First-principles data

Task: estimate the DFT-PBEsol result for HfTi2Nb3C3N3 (space group Cm) (remark: doubtful: the cell and its end members may not have kept one structure).
Answer: mixing energy relative to HfTi2Nb3N6 and HfTi2Nb3C6 in the C2/m structure -50.71 meV per atom

Task: estimate the HSE03 result for a nanosheet of 2H-MoTe2 (2 layers).
Answer: calculated min. direct gap 1.344 eV
In the lab, bulk MoTe2 (P63/mmc) shows a smallest direct gap of 1.03 eV (room-temperature photoluminescence).